Calculated properties

SrYbMg4Sb4 (P2/m)
functional: DFT-PBEsol
remark: 4f levels left out
calculated direct band gap: 0.698 eV

rhombohedral In5Cl9 (R-3c)
functional: HSE06@PBE
calculated direct band gap: 3.644 eV

ScInAl2N4 (I-4)
functional: GW (G0W0 from PBE)
calculated direct band gap: 3.844 eV

rhombohedral RbLuSe2 (R-3m), +2.25% shear, axes [11-20] and [1-100]
functional: HSE06@PBE
calculated direct band gap: 3.372 eV

monoclinic NaMgBO3 (C2/c), +1% [100] uniaxial strain, lateral dimensions fixed
functional: DFT-PBEsol
calculated direct band gap: 3.636 eV

B4 magnesium oxide, uniaxially strained by +0.8% along [0001]
functional: GW (G0W0 from PBE)
calculated direct band gap: 5.688 eV
measured: unstrained MgO (rock salt, Fm-3m): band gap = 7.83 eV

YBO3 (Pm-3m)
functional: DFT-r2SCAN
calculated direct band gap: 4.010 eV

MgCl2 (P42/mnm)
functional: HSE06@PBE
calculated direct band gap: 6.175 eV
measured: MgCl2 (R-3m): band gap = 9.2 eV

cubic Ba3PbF8 (Pm-3m)
functional: PBE0@PBE
calculated direct band gap: 7.989 eV

monoclinic yttrium niobate (P2/c), under biaxial strain of +1.5% in the (010) plane
functional: HSE06@PBE
calculated direct band gap: 5.707 eV
measured: unstrained YNbO4 (C2/c): band gap = 4.1 eV (powder, absorption edge and luminescence excitation)

CsRb3Se6 (Cm)
functional: DFT (LDA)
calculated direct band gap: 0.825 eV

Al3PAsSb (Imm2)
functional: DFT-HSE06
calculated direct band gap: 1.875 eV

cubic NaKGeF6 (F-43m)
functional: DFT-r2SCAN
calculated direct band gap: 6.921 eV

CdHgZnS3 (Imm2)
functional: DFT-PBE
calculated direct band gap: 0.773 eV

β-gallium selenide
functional: HSE06@PBE
calculated direct band gap: 1.558 eV
measured: smallest direct gap = 1.97 eV (powder, diffuse reflectance)

tetragonal ruthenium sesquisilicide
functional: DFT-PBEsol
calculated direct band gap: 0.370 eV
measured: band gap = 0.44 eV (tetragonal, high-temperature phase, above 1200 K, high-temperature resistivity)

trigonal ScAl2N3 (P3m1), lattice parameters set to GaAl2N3 values
functional: DFT-HSE06
calculated direct band gap: 4.309 eV

monoclinic Zr3SiO8 (P2/m)
functional: GW (G0W0 from PBE)
calculated direct band gap: 4.340 eV

monoclinic ZrPtS4 (P2/m)
functional: r2SCAN+D3(BJ)-ATM
calculated direct band gap: 1.152 eV

Y2ScAlN4 (P2/m)
functional: DFT-PBEsol
calculated direct band gap: 0.154 eV

PbMgSSe (P3m1)
functional: HSE06@PBE
calculated direct band gap: 0.622 eV

orthorhombic silicon diselenide (Ibam)
functional: PBE0
calculated direct band gap: 3.278 eV

Pb4S2SeTe (R3m), -3% biaxial strain in the (0001) plane
functional: BLYP
calculated direct band gap: 0.537 eV

CdZn3Te4 (P-43m)
functional: r2SCAN+D3(BJ)
calculated direct band gap: 1.614 eV